First-principles data

r2SCAN run on orthorhombic YOsB2 (space group Pnma) finished: average imaginary part of the interband relative permittivity (800–2500 nm) = 24
r2SCAN run on rhombohedral Ba2Mg(BO3)2 (space group R-3m) finished: average QTAIM charge of Ba = 1.60 e, average QTAIM charge of Mg = 1.78 e, average QTAIM charge of B = 2.39 e, average QTAIM charge of O = -1.62 e
r2SCAN+rVV10 run on defect chalcopyrite CdGa2Se4 (space group I-4) finished: K/G = 1.92, longitudinal acoustic velocity = 3.63 km s⁻¹, shear sound velocity = 2.02 km s⁻¹, average elastic wave velocity vm = 2.25 km s⁻¹, T_Debye = 227 K, minimum lattice contribution to the thermal conductivity = 0.49 W/m·K
r2SCAN run on orthorhombic Ag2GaSbS4 (space group Pmn21) finished: Ga–S nearest-neighbor distance = 2.25 Å, Sb–S nearest-neighbor distance = 2.48 Å, Ag–S nearest-neighbor distance = 2.54 Å
r2SCAN run on monoclinic NiInSn3 (space group C2/m), 119Sn Mössbauer effect finished: mean IS (vs. CaSnO3 or SnO2) = 2.47 mm/s
HSE06 run on tetragonal FrLiTe (space group P4/nmm) finished: calculated E_gap = 2.66 eV
r2SCAN run on CoSnAs (space group P21/c) finished: absorptive part of the interband relative permittivity at 3 eV = 25, absorptive part of the interband relative permittivity at 5 eV = 9.2
r2SCAN+rVV10 run on triclinic RbH2TeCl8 (space group P-1) finished: average QTAIM charge of Rb = 0.90 e, average QTAIM charge of H = 0.36 e, average QTAIM charge of Te = 2.03 e, average QTAIM charge of Cl = -0.46 e
r2SCAN run on tetragonal HfNi4Si2 (space group P42/mnm) finished: Vzz at the Hf nucleus = -5.87 ×10²¹ V/m², ηQ(Hf) = 0.52, abs(CQ) for Hf = 479 MHz, frequency of the uppermost Hf NQR line = 99.7 MHz, Vzz at the Ni nucleus = 0.78 ×10²¹ V/m², ηQ(Ni) = 0.04
r2SCAN run on tetragonal CaPd9Sn2 (space group P4/mmm) finished: formation energy from the elements = -0.50 eV per atom
r2SCAN+rVV10 run on monoclinic C15H15Cl5Cu5N3S3 (space group Cm) finished: volume = 12.0 Å^3/atom [measured: volume 12.72 Å³/atom (298 K, diffraction)]
r2SCAN+U run on monoclinic sodium ferrate(V) (space group P2/c) finished: electron mass parallel to the c-axis = 4.7 m₀, electron effective mass me* along the b direction = 6.5 m₀, electron effective mass perpendicular to the bc plane = 27 m₀